Calculated properties

[DFT-PBEsol] AlScGa2O6 (R-3): θD^el = 683.5 K
[DFT-r2SCAN] cristobalite-type BPO4 (I-4), +0.5% uniaxial strain along [100]: unit cell dimension c = 6.649 Å, volumetric mass density = 2.767 g cm⁻³, mean nearest-neighbour distance = 1.474 Å, average strain perpendicular to the loading direction = -0.002 %; vs observed: BPO4 (tetragonal, I-4): density = 2.804 g/cm³ (X-ray density, grown by chemical transport); unstrained BPO4 (tetragonal, I-4): a = 4.342, c = 6.645 Å
[DFT-PBEsol] WO2, 2D sheet: ionization potential = 6.34 eV
[HSEsol] SnPbO3 (P4mm): calculated smallest valence-to-conduction band gap at the same k-point = 3.301 eV; vs observed: SnPbO3 (Fd-3m): band gap = 2.8 eV (powder, UV-vis diffuse reflectance)
[DFT-r2SCAN] In (R-3m): cell volume per atom = 26.9 A^3/atom; vs observed: In (I4/mmm): volume = 26.14 Å³/atom (diffraction)
[DFT-r2SCAN] FeCu (P-6m2), -3% biaxial strain parallel to (10-10), zero out-of-plane strain: average DOS within approximately ±0.2 eV of the Fermi level = 0.576 states/eV per atom, Fermi-surface average of vF = 4.582 10⁵ m/s, near-EF spin polarization = -48.88 %, maximum local spin moment = 2.747 Bohr magnetons, ΔE vs. the undeformed cell = 26.57 meV atom⁻¹, ⟨σ∥⟩ (tension positive) = -12.40 GPa; vs observed: unstrained Fe0.5Cu0.5 (alloy, Fm-3m): ordered moment = 2.35 μB (for Fe, low-temperature saturation magnetization)
[PET-OMat-S (machine-learned potential)] CoPdB2 (Pmn21): cell volume per atom = 9.2 A^3/atom
[optB88-vdW] AgCsF3 perovskite (I4/mcm): average DOS within approximately ±0.2 eV of the Fermi level = 0.227 states/eV per atom
[MACE-MPA-0+D3(BJ) (machine-learned potential)] 8H-SiC: cell volume per atom = 10.3 A^3/atom; vs observed: volume = 10.34 Å³/atom (8-layer polytype, diffraction)
[DFT-r2SCAN] orthorhombic PVO4 (Cmcm), -2.25% biaxial strain parallel to (001) (remark: doubtful): ΔE vs. the undeformed cell = 10.06 meV atom⁻¹
[PET-OMat-S (machine-learned potential)] Co5RhW2 (Amm2): cell volume per atom = 12.1 A^3/atom
[HSE06@PBE] Mo2SSe3 (P3m1), +0.75% biaxial strain in the (0001) plane: calculated band-gap energy = 1.09 eV
[DFT-PBE] NiCr4P (P4/mcc): net spin moment = 0.00 μ_B/atom
[revPBE+D3(BJ)] AlIn2N3 (Cmc21), -0.8% biaxial strain parallel to (100): cell volume per atom = 13.6 A^3/atom
[DFT-PBEsol] ordered Ge0.4Si0.6 (R-3m): cell volume per atom = 21.0 A^3/atom
[DFT (LDA)] Si (C2/m): bulk modulus B = 88 GPa; vs observed: Si (Fd-3m): bulk modulus = 98 GPa (isothermal)